Calculations on CaO (I4/mcm) with r2SCAN meta-GGA yield a volume of 18.4 A^3/atom. In the lab, CaO (Fm-3m) shows a volume of 13.95 Å³/atom (298 K, diffraction).
Calculations on TiNiSi (P-62m) (compare: structure) with PBEsol against the same structure yield a ΔE (PBEsol) with respect to the trial's reported lower-lying structure of 40 meV atom⁻¹.
With vdW-DF3-opt2, we obtain for Bi2CuO2Br3 (P4/nmm) a formation energy per atom of -0.99 eV atom⁻¹.
With r²SCAN+U, we obtain for KAgFe$_4$O$_8$ (R3m) (remark: the magnetic order is undecided) a total magnetic moment per atom of 0.00 μB/atom.